DFT results

Compound	Symmetry	System	Method	Remark	Result	lab value
La2IrAg	R-3m	(11-20) facet, d_slab = 6.3 Å	r2SCAN+SOC	-	density of states within about 0.2 eV of the Fermi level 0.687 states/eV per atom	-
HfTi2V2N5	I4/mmm	(001) facet, d_slab = 10.6 Å	DFT (PBEsol)	-	density of states within about 0.2 eV of the Fermi level 0.637 states/eV per atom	-
RhPt2	I4_1/amd	(001) facet, d_slab = 11.6 Å	TM	-	density of states within about 0.2 eV of the Fermi level 1.958 states/eV per atom	-
LiMnIrO6	P312	-	DFT (PBEsol)	doubtful	density of states within about 0.2 eV of the Fermi level 0.506 states/eV per atom; spin polarisation near the Fermi level -48.57 %; shear modulus (Hill average) 37.88 GPa; Young's modulus (Hill average) 95.74 GPa; elastic constant C11 211.5 GPa; elastic constant C12 97.05 GPa	-
Co2B	I4/mcm	-	HISS	-	density of states within about 0.2 eV of the Fermi level 0.225 states/eV per atom; spin polarisation near the Fermi level -7.37 %; largest spin moment on one atom 1.765 μB	ordered moment 0.81 μB (single crystal, for Co, magnetometry)
Fe2PdNi	I4/mmm	(100) facet, d_slab = 5.4 Å	r2SCAN meta-GGA	-	density of states within about 0.2 eV of the Fermi level 0.846 states/eV per atom; spin polarisation near the Fermi level -64.92 %; largest spin moment on one atom 3.358 μB	-
Pd3AuSn6	R-3m	(11-20) surface, 4.4 Å film	r2SCAN meta-GGA	-	density of states within about 0.2 eV of the Fermi level 0.493 states/eV per atom	-
Hf5Fe4Zn	P4/mmm	(110) facet, d_slab = 8.8 Å	r2SCAN meta-GGA	-	density of states within about 0.2 eV of the Fermi level 0.807 states/eV per atom	-
HfZrAsP	P-3m1	(11-20) facet, d_slab = 3.7 Å	rev-vdW-DF2	-	density of states within about 0.2 eV of the Fermi level 0.490 states/eV per atom	-
NbRh2Zn	I4/mmm	-	optB88-vdW	-	density of states within about 0.2 eV of the Fermi level 0.385 states/eV per atom; mean Fermi velocity 5.489 10⁵ m/s	-
HfZrAg	I4mm	(110) facet, d_slab = 11.3 Å	r2SCAN meta-GGA	-	density of states within about 0.2 eV of the Fermi level 1.083 states/eV per atom	-
YFeIrSi2	I-4m2	(100) facet, d_slab = 8.0 Å	N12	-	density of states within about 0.2 eV of the Fermi level 0.737 states/eV per atom; spin polarisation near the Fermi level -22.91 %; largest spin moment on one atom 1.956 μB	-
Sr2AgZn	P4/mmm	-	OFR2	-	density of states within about 0.2 eV of the Fermi level 0.835 states/eV per atom; mean Fermi velocity 4.716 10⁵ m/s	-
LaPdSn	Pnma	(001) facet, d_slab = 11.9 Å	r2SCAN meta-GGA	-	density of states within about 0.2 eV of the Fermi level 0.450 states/eV per atom	-
LaPtPdIn	R3m	-	HSE12s+SOC	-	density of states within about 0.2 eV of the Fermi level 0.453 states/eV per atom; mean Fermi velocity 6.267 10⁵ m/s	-
NiCu	C2/m	-	DFT (PBEsol)	-	density of states within about 0.2 eV of the Fermi level 1.004 states/eV per atom; mean Fermi velocity 2.339 10⁵ m/s; spin polarisation near the Fermi level -29.46 %; largest spin moment on one atom 0.186 μB	-
SnGe7C2	I-4m2	-	HSE06 hybrid DFT	doubtful	density of states within about 0.2 eV of the Fermi level 0.160 states/eV per atom	-
Ca6GaAl	I4/mmm	(100) facet, d_slab = 13.1 Å	HISS	doubtful	density of states within about 0.2 eV of the Fermi level 0.597 states/eV per atom	-
WRh3	Pm-3m	(311) facet, d_slab = 10.4 Å	r2SCAN+SOC	-	density of states within about 0.2 eV of the Fermi level 0.811 states/eV per atom	-
Ni3Cu2Ga	Cmmm	(010) surface, 10.9 Å film	DFT (PBEsol)	-	density of states within about 0.2 eV of the Fermi level 0.629 states/eV per atom	-
Zr2InAl	P4/mmm	(110) facet, d_slab = 8.6 Å	TASK	-	density of states within about 0.2 eV of the Fermi level 0.730 states/eV per atom	-
TaWMo3	Cm	-	r2SCAN meta-GGA	-	density of states within about 0.2 eV of the Fermi level 0.446 states/eV per atom	-
In8Sn	I4/mmm	(001) facet, d_slab = 5.0 Å	DFT (PBEsol)	doubtful	density of states within about 0.2 eV of the Fermi level 0.680 states/eV per atom	-
Rb2VSe5	C2	(001) surface, 14.8 Å film	GAM	not the ground state	density of states within about 0.2 eV of the Fermi level 0.298 states/eV per atom; spin polarisation near the Fermi level -3.03 %; largest spin moment on one atom 0.012 μB	-